NaBa2O6At (space group Fm-3m, no. 225)
functional: PET-MAD-S 1.6 (machine-learned potential)
bulk modulus B_0: 82 GPa

BaCa2CuSnSiO8 (space group P3, no. 143)
functional: MACE-MPA-0 (machine-learned potential)
remark: without LO-TO splitting
highest phonon wavenumber at q = 0 (without LO–TO splitting): 869 1/cm

Rb2UF6 (space group P-62m, no. 189)
functional: PBEsol
lowest optical phonon frequency at Γ (imaginary shown as negative): 49.28 1/cm

PbGeSeO6 (space group P312, no. 149), constrained to the PbGeTeO6 lattice
functional: AM05
computed minimum direct band gap: 1.666 eV

double perovskite Ba2FeMoO6 (space group Fm-3m, no. 225)
functional: PBEsol
total magnetic moment per atom: 0.4 Bohr magnetons per atom
experiment: saturation moment per atom 0.39 μB (powder, 5 K, SQUID magnetometry at 5 T)

SrWO4 (space group P2/c, no. 13), +1.5% [001] uniaxial strain
functional: HSE06
computed bandgap energy: 4.7 eV

ordered Ir3In0.5Al0.5 (space group P4/mmm, no. 123)
functional: r2SCAN
mean density of states in a window of roughly ±0.2 eV centred on E_F: 0.980 states/eV per atom

InAlO3 (space group R3c, no. 161), -0.5% (0001) biaxial strain
functional: evGW@r2SCAN
computed minimum direct band gap: 4.995 eV

HfIrSn (space group Pnma)
functional: HSE06
computed bandgap energy: 0.0 eV

SrMnBi2 (space group I-4m2)
functional: N12
maximum atom-resolved spin moment: 3.413 μB
experiment: SrMnBi2 (I4/mmm): ordered moment 3.75 μB (for Mn, at 10 K, by neutron diffraction, on a single crystal)

C6Al2Cl10N2S4 (space group P-1, no. 2), at a pressure of 0.5 GPa
functional: r2SCAN+D3(BJ)
remark: doubtful
m_e*: 1.96 mₑ

NdBiSbO4Cl (space group I4/mmm, no. 139)
functional: MACE-MPA-0 (machine-learned potential)
remark: without LO-TO splitting
highest phonon wavenumber at q = 0 (without LO–TO splitting): 531 1/cm

CrFe2Ru (space group P4mm, no. 99)
functional: PBEsol
remark: not the ground state
mean density of states in a window of roughly ±0.2 eV centred on E_F: 1.151 states/eV per atom
average Fermi velocity: 2.265 10⁵ m/s
spin polarization P close to the Fermi level: -1.70 %
maximum atom-resolved spin moment: 2.557 μB
ΔE relative to I4/mmm: 43.14 meV atom⁻¹

GeC (space group Imm2)
functional: r2SCAN+rVV10
E_form: 1.3 eV/atom

Cd3SbI3 (space group Pm, no. 6)
functional: MS-PBEl
E_form: -0.4 eV/atom

RbKMnF6 (space group F-43m, no. 216), up-up-down-down magnetic structure
functional: evGW@r2SCAN
computed bandgap energy: 9.6 eV

Al4CO4 (space group Cmc2_1, no. 36), +2.25% [010]/[100] shear strain
functional: PET-OMat-S+D3(BJ) (machine-learned potential)
energy relative to the unstrained structure: 1.240 meV atom⁻¹
shear stress component: 1.378 GPa

V4Pd (space group Fmmm, no. 69), at a pressure of 8 GPa
functional: HSE06
mean atomic volume: 13 Å³/atom

LaPdGaSi (space group Cmcm, no. 63)
functional: PBEsol
bulk modulus B_0: 101 GPa

U2Ni2In (space group P4/mbm), +2.4% biaxial strain in the (001) plane, other dimensions held
functional: r2SCAN
computed bandgap energy: 0.0 eV

LiGa6Al (space group P4/mmm, no. 123), at a pressure of 10 GPa
functional: PET-OMat-S (machine-learned potential)
mean atomic volume: 15 Å³/atom

Cu3AgTiTe4 (space group I222, no. 23), under biaxial strain of -2.4% in the (001) plane, other dimensions fixed
functional: r2SCAN
energy relative to the unstrained structure: 11.56 meV atom⁻¹
mean biaxial stress (tension positive): -3.132 GPa

AsSeCl (space group P21/m)
functional: vdW-DF2
harmonic mean of the directional hole effective masses: 1.851 mₑ
G_VRH: 10.77 GPa
Hill-averaged Young's modulus: 27.81 GPa
optical transition energy (median): 3.468 eV
Poisson's ratio (Hill): 0.291

Fe3Au5 (space group P2/m, no. 10)
functional: LDA
remark: not the ground state
total magnetic moment per atom: 0.0 Bohr magnetons per atom

RbCuC2 (space group P42/mmc)
functional: BEEF-vdW
mean atomic volume: 27 Å³/atom
experiment: volume 25.13 Å³/atom (diffraction)

Ta5CN4 (space group R-3m, no. 166)
functional: MACE-MPA-0 (machine-learned potential)
lowest optical phonon frequency at Γ (imaginary shown as negative): -61.54 1/cm

α-TiCl3 (space group R-3, no. 148)
functional: LDA
maximum atom-resolved spin moment: 1.015 μB

Ti4C2PSe (space group P-6m2, no. 187)
functional: vdW-DF-cx
mean density of states in a window of roughly ±0.2 eV centred on E_F: 0.420 states/eV per atom

Mn2PdNi6 (space group C2/m, no. 12)
functional: SevenNet-0 (machine-learned potential)
bulk modulus B_0: 154 GPa

Mg2Hg2ZnTe5 (space group R3m)
functional: r2SCAN
E_form: -0.4 eV/atom

CsAs4N3O6 (space group P6/mmm)
functional: r2SCAN
computed bandgap energy: 3.2 eV

YS (space group Fm-3m, no. 225), constrained to the LaS lattice
functional: r2SCAN
C44: 19.08 GPa
Poisson's ratio (Hill): 0.233
speed of sound (longitudinal, polycrystalline): 4.257 km s⁻¹
v_t (polycrystal): 2.512 km s⁻¹
Debye temperature derived from elastic moduli: 281.4 K
experiment: unstrained YS (Fm-3m): C44 30 GPa, Poisson's ratio 0.284 (single crystal, isotropic average of ultrasonic single-crystal elastic constants), transverse speed of sound 3.181 km/s (single crystal, isotropic average of ultrasonic single-crystal elastic constants), Debye temperature 358 K (single crystal, calorimetric, low-temperature specific heat); unstrained YS (NaCl type, Fm-3m): longitudinal speed of sound 5794 m/s (polycrystal)